Computed values

Formula  Symmetry  System  Functional  Remark  Result  observed
Ga  I-43d  [110] axis strained uniaxially by +1.5%  DFT-LDA  -  density of states within about 0.2 eV of the Fermi level 0.435 states/eV per atom  -
GeSb2SeTe3  R3m  -  WC  -  computed band gap 0.21 eV  -
TaAlO4  Cmc2_1  -  DFT (PBEsol)  -  computed smallest direct gap 3.408 eV  -
Ta8C5  R-3m  -  DFT (PBEsol)  -  density of states within about 0.4 eV of the Fermi level 0.433 states/eV per atom  -
CrMo3N4  P-6m2  ordering with P3m1 symmetry, 6% of pairs unlike  DFT (PBE)  -  density of states within about 0.4 eV of the Fermi level 0.569 states/eV per atom  -
BiSb7Te12  R3m  -  PBE+D3(BJ)  -  lattice constant a 8.573 Å; lattice constant c 29.86 Å; density 6.795 g/cm³; mean distance to the nearest neighbour 3.031 Å; shortest distance from Bi to its first shell of neighbours 3.080 Å; longest distance from Bi to its first shell of neighbours 3.190 Å  -
AuTh  Cmcm  -  DFT-LDA  -  density of states within about 0.2 eV of the Fermi level 1.127 states/eV per atom; mean Fermi velocity 3.092 10⁵ m/s  -
CdCo3N  Pm-3m  -  DFT (PBE)  -  volume 11.4 Å³ per atom  volume 11.34 Å³/atom (diffraction)
Pb2RbCsCl6  P4/mmm  -  PBE+D3(BJ)  -  electron effective mass 0.26 electron masses  -
AlGaZnSe4  I-4  at 1 GPa  r2SCAN meta-GGA  -  volume 23.7 Å³ per atom  -
Cd4S3Se  P3m1  -  r²SCAN+D3(BJ)-ATM  without LO-TO splitting  highest zone-center phonon 297 cm⁻¹  -
TiFeVO5  Cm  -  PET-OMat-S (machine-learned potential)  -  volume 11.9 Å³ per atom  -